Simulation summary

formula  space group  case  measured  method  remark  result
LiS  No. 194  -  -  PBEsol+D3(BJ)  -  VRH shear modulus G 24.82 GPa; aggregate Young's modulus Y (VRH) 63.03 GPa; elastic stiffness coefficient c11 81.19 GPa; elastic stiffness coefficient c12 42.22 GPa; elastic stiffness coefficient c13 9.62 GPa
CoFe  C2/m  -  CoFe (Pm-3m): ordered moment 2.8 μB (for Fe, ordered alloy, approximate, neutron diffraction and magnetization)  DFT (LDA)  -  N(E) within ~0.2 eV of E_F 1.860 states/eV per atom; ⟨v_F⟩ 2.205 10⁵ m/s; largest on-site spin moment 0.001 Bohr magnetons
CBrN  No. 129  at 1 GPa  CBrN (Pmmn) at ambient pressure: highest zone-centre phonon 2190 cm⁻¹ (polycrystal, 78 K, Raman)  r2SCAN+D3(BJ)  without LO-TO splitting  ω_max(Γ) 2245 1/cm
BiPOS₂  No. 129  -  -  r2SCAN+D3(BJ)  -  volume per atom 18.0 Å^3/atom
IrInS4  P2/m  -  -  PET-MAD-S 1.6 (machine-learned potential)  -  volume per atom 19.6 Å^3/atom
Pb₃SnS₂Se₂  No. 25  +1.5% uniaxial strain along [100]  -  DFT-PBEsol  -  volume per atom 26.7 Å^3/atom
Ga5In3N7As  P3m1  -  -  rVV10  -  formation energy -0.13 eV atom⁻¹
Sc₆YInAl₄N₁₂  No. 8  -  -  PET-OMAD-S+D3(BJ) (machine-learned potential)  -  bulk elastic modulus 156 GPa
BaScAuTe₃  No. 63  -  -  r2SCAN+SOC  doubtful: it includes the strain energy of another functional's geometry  formation energy -1.31 eV atom⁻¹
Mo₂Ag₂CoAl₃  No. 99  -  -  WC  doubtful: it includes the strain energy of another functional's geometry  formation energy 0.11 eV atom⁻¹
CuInBr4  I-4  -  -  AM05  without LO-TO splitting  ω_max(Γ) 214 1/cm
Mn3IrN  Pm-3m  -  -  DFT-PBEsol  not the ground state; doubtful  N(E) within ~0.2 eV of E_F 1.280 states/eV per atom